Simulation summary

- GdZnPO [R3̄m]: GGA-PBE largest spin moment on one atom 6.876 μB
- TaPF [P3m1], +1% axial strain in the [11̄00] direction: PBE+D3(BJ) density of states within about 0.2 eV of the Fermi level 0.648 states/eV per atom, mean Fermi velocity 3.740 10⁵ m/s, energy relative to the unstrained cell 0.703 meV/atom, uniaxial stress, positive in tension 1.391 GPa
- CuSn [P6/mmm], +1.2% biaxial strain in the (0001) plane: SevenNet-0 (machine-learned potential) energy relative to the unstrained cell 1.682 meV/atom, mean in-plane stress, positive in tension 1.105 GPa
- rock-salt indium nitride [Fm3̄m]: SCAN volume 12.5 Å³/atom; vs measured: InN (P63mc): volume 15.39 Å³/atom (diffraction)
- WZrC₂ [R3̄m]: DFT-LDA (remark: doubtful) density 11.14 g/cm³
- Hf2ZrTiO8 [C222], +1.5% biaxial strain in the (001) plane: GGA-PBEsol (remark: doubtful) hole mass (harmonic mean over directions) 1.998 m_e
- Sn₃GeO₄ [P2₁], -1% equibiaxial strain in (010): rev-vdW-DF2 calculated band gap 1.42 eV
- beta-Si3N4 [P63/m], +0.75% uniaxial strain along [0001]: HSE06@PBE calculated smallest direct gap 5.921 eV; vs measured: unstrained Si3N4 (c (cubic), Fd-3m): band gap 4.8 eV
- Ga₄Te₂SeS [P3m1]: DFT-LDA calculated band gap 0.19 eV
- NbAl2 [P6/mmm]: GGA-PBE volume 16.5 Å³/atom
- TaWMo₂Se₈ [Pmm2], -2.4% equibiaxial strain in (010): PBE+D3(BJ) longest distance from W to its first shell of neighbours 2.527 Å, strain normal to the (010) plane 1.009 %
- ZrNiSi2 [Pmn21], +1.5% biaxial strain in the (100) plane, other dimensions held: GGA-PBEsol density of states within about 0.2 eV of the Fermi level 0.295 states/eV per atom, energy relative to the unstrained cell 6.496 meV/atom, mean in-plane stress, positive in tension 4.823 GPa
- Li₄AgInSn₂ [R3̄m]: PET-OMat-S (machine-learned potential) volume 18.6 Å³/atom
- 3C-gallium phosphide: GGA-PBE volume 20.8 Å³/atom; vs measured: volume 20.24 Å³/atom (diffraction)
- CdZn₃O₄ [Cm]: GW (G0W0 from PBE) calculated smallest direct gap 1.052 eV; vs measured: CdZn3O4 (alloy, P63mc): band gap 2.46 eV (film, near-band-edge luminescence)
- wurtzite indium arsenide [P6₃mc], biaxially strained by +1% in the (112̄0) plane, cell otherwise fixed: DFT-LDA (remark: without LO-TO splitting) highest zone-center phonon frequency 215 cm-1; vs measured: InAs (P63mc): highest zone-centre phonon 217.2 cm⁻¹ (nanostructure, 78 K, Raman scattering)
- HfTi₃Si₄ [Pm]: rev-vdW-DF2 formation energy -0.77 eV/atom
- SrAl₂Ag [P4/mmm]: PET-OMat-S (machine-learned potential) formation energy -0.08 eV/atom
- TiSnSe₄ [P3m1], biaxially strained by +2% in the (0001) plane, cell otherwise fixed: PBE+D3(BJ) mean distance to the nearest neighbour 2.655 Å, shortest distance from Se to its first shell of neighbours 2.599 Å, longest distance from Se to its first shell of neighbours 2.710 Å
- SnGe₅N₈ [F4̄3m], -1.6% axial strain in the [001] direction: HSE06@PBE calculated smallest direct gap 2.627 eV
- MoRuNi₂ [Pmmm]: DFT-LDA (remark: doubtful: it includes the strain energy of another functional's geometry) formation energy 0.03 eV/atom
- Ca₂Fe₂ZnSn₆ [Cmcm]: GGA-PBE formation energy -0.16 eV/atom
- Y2O2Te [I4/mmm]: r²SCAN (remark: without LO-TO splitting) highest zone-center phonon frequency 517 cm-1
- fluorite-type Al2Cu [Fm-3m], -1.5% biaxial strain in the (001) plane: GGA-PBEsol density of states within about 0.2 eV of the Fermi level 0.280 states/eV per atom, mean Fermi velocity 11.29 10⁵ m/s, energy relative to the unstrained cell 3.941 meV/atom, mean in-plane stress, positive in tension -2.811 GPa